Crystal	Space group	Theory	Result	measured
CsLiMnS2	I-4m2	r2SCAN	conduction-band density of states effective mass 3.57 mₑ; electron effective mass in the lightest direction 1.41 mₑ; maximum directional electron effective mass 7.04 mₑ; energy separation to the next conduction band at the CBM 0.24 eV; hole density-of-states effective mass 1.28 mₑ; mh* along the lightest direction 1.27 mₑ	-
ZnCdGe2O6	#146	r2SCAN	calculated density 6.56 g/cm3; E_coh 4.42 eV/atom	-
CaCl2-type CaBr2	Pnnm	r2SCAN+rVV10	average volume per atom 32.1 Å³ per atom	volume 32.74 Å³/atom (diffraction)
Hg2GeO4	#70	r2SCAN+rVV10	average volume per atom 14.3 Å³ per atom	volume 14.35 Å³/atom (diffraction)
La4Ca2Ge2I7	#12	r2SCAN+rVV10	formation energy per atom -1.56 eV/atom	-
Ta2LiNaO4	#160	HSE06	computed minimum direct band gap 2.70 eV	-
InCuGe2P4	#82	r2SCAN	total magnetic moment per atom 0.00 Bohr magnetons per atom	-
ZnPbSrI6	#1	r2SCAN+rVV10	average volume per atom 42.0 Å³ per atom	-
TaWO6H	#1	r2SCAN+rVV10	formation energy per atom -2.41 eV/atom	-
NaAuZn2	Fm-3m	r2SCAN	formation energy per atom -0.15 eV/atom	-
PtLi2H2	#139	phonons alone in PBEsol, at 300 K, with spin-orbit coupling	resistivity due to phonon scattering at 300 K, calculated with spin-orbit interaction 7.50 micro-ohm cm; electron mean free path λ at 300 K (with SOC) 39.5 nm	-
CsCaHCl2	P4/mmm	r2SCAN+rVV10	computed band gap 3.83 eV	-